DFT results

Sn6O [P-31c] was studied in rev-vdW-DF2, where its E_form equals -0.2 eV per atom.
Within PBEsol+D3, ZnSnO2 [P4mm] (remark: doubtful) is found to have a direction-averaged hole mass m_h (harmonic mean) of 0.956 m_e.
Within EAM (force field), Fe8Co7Ni [P4/mmm] (-1% biaxial strain in the (001) plane) is found to have a strain energy E_s of 0.818 meV atom⁻¹ and an average in-plane normal stress (+ tensile, − compressive) of -1.146 GPa.
CuAl2 [Cmcm] was studied in MACE-MPA-0 (machine-learned potential), where its atomic volume equals 15 A^3/atom. In the lab, CuAl2 (I4/mcm) shows a volume of 14.96 Å³/atom (diffraction).